Simulation summary

[PET-OMat-S (machine-learned potential)] cubic Ca3CdF8 in Pm-3m: average volume per atom = 14 Å³ per atom
[WC] orthorhombic Ta3NbO10 in Amm2: average volume per atom = 17 Å³ per atom
[DFT (PBEsol)] monoclinic Hf2Nb4B3C2 in C2: average volume per atom = 13 Å³ per atom
[MACE-MPA-0 (machine-learned potential)] orthorhombic HfTiSi4 in F222: average volume per atom = 15 Å³ per atom
[MACE-MPA-0 (machine-learned potential)] orthorhombic NiSb2 (nickel diantimonide) in Pnnm: average volume per atom = 22 Å³ per atom [experimental value: volume = 19.00 Å³/atom (diffraction)]
[r2SCAN meta-GGA] orthorhombic GaAl3Sb4 in Amm2: average volume per atom = 29 Å³ per atom
[MEAM (force field)] monoclinic MnFe6 in C2/m: average volume per atom = 12 Å³ per atom
[SevenNet-l3i5+D3(BJ) (machine-learned potential)] tetragonal BaSrHf2O6 in P4/mmm: average volume per atom = 14 Å³ per atom
[PET-MAD-S 1.6+D3(BJ) (machine-learned potential)] rhombohedral BiSbTe3 in R3m: average volume per atom = 34 Å³ per atom
[DFT (PBEsol)] monoclinic CuZr2 in C2/m: average volume per atom = 19 Å³ per atom [experimental value: CuZr2 (I4/mmm): volume = 19.33 Å³/atom (diffraction)]
[DFT (PBEsol)] KLi4NbO5 in P-1: average volume per atom = 11 Å³ per atom
[r2SCAN meta-GGA] tetragonal BiSbV2O8 in P422: average volume per atom = 12 Å³ per atom
[rev-vdW-DF2] orthorhombic WMo3S8 in Pmm2: average volume per atom = 18 Å³ per atom
[DFT (PBEsol)] antiferrodistortive strontium titanate: average volume per atom = 12 Å³ per atom [experimental value: volume = 11.84 Å³/atom (diffraction)]
[DFT-LDA] monoclinic PdPt3Ge4 in Pm: average volume per atom = 16 Å³ per atom
[DFT (PBEsol)] BaSrBiCl in P4/mmm: average volume per atom = 37 Å³ per atom
[r2SCAN meta-GGA] eta-AuSn4 in Ccce: average volume per atom = 26 Å³ per atom [experimental value: AuSn4 (Aea2): volume = 24.84 Å³/atom (diffraction)]
[rigid-ion Morse (force field)] orthorhombic TiSiO4 (titanium orthosilicate) in Cmmm: average volume per atom = 9 Å³ per atom
[MACE-MPA-0 (machine-learned potential)] orthorhombic SnSi3Ge4 in Amm2: average volume per atom = 19 Å³ per atom
[DFT (PBE)] delta-Al3Ni2: average volume per atom = 14 Å³ per atom
[DFT-LDA] orthorhombic SnSiO4 in Cmmm: average volume per atom = 10 Å³ per atom
[DFT (PBE)] B2 LiMg in Pm-3m: average volume per atom = 20 Å³ per atom
[optB88-vdW] zinc-blende indium arsenide in F-43m: average volume per atom = 30 Å³ per atom [experimental value: volume = 27.79 Å³/atom (diffraction)]
[DFT (PBEsol)] fcc Ir in Fm-3m: average volume per atom = 14 Å³ per atom [experimental value: volume = 14.15 Å³/atom (diffraction)]
[PET-MAD-S 1.6 (machine-learned potential)] rutile titanium dioxide: average volume per atom = 10 Å³ per atom [experimental value: volume = 10.39 Å³/atom (300 K, diffraction)]
[MACE-MPA-0 (machine-learned potential)] monoclinic AgPS3 in C2/m: average volume per atom = 25 Å³ per atom [experimental value: volume = 21.13 Å³/atom (diffraction)]
[PET-OMAD-S (machine-learned potential)] tetragonal WSO2 in P4/mmm: average volume per atom = 17 Å³ per atom
[MACE-MPA-0 (machine-learned potential)] HfNbO4 in P21/c: average volume per atom = 13 Å³ per atom
[rev-vdW-DF2] tetragonal PbSnO2 in P4mm: average volume per atom = 19 Å³ per atom
[MACE-MPA-0 (machine-learned potential)] orthorhombic TiGeSi in Imm2 (remark: doubtful: it relaxed to a cell whose proportions differ from the given one's by over 8%): average volume per atom = 15 Å³ per atom
[GFN1-xTB (tight binding)] SnSiGe2 in Fmm2: average volume per atom = 19 Å³ per atom
[DFT (PBEsol)] trigonal Al5GaN4AsP in P3: average volume per atom = 14 Å³ per atom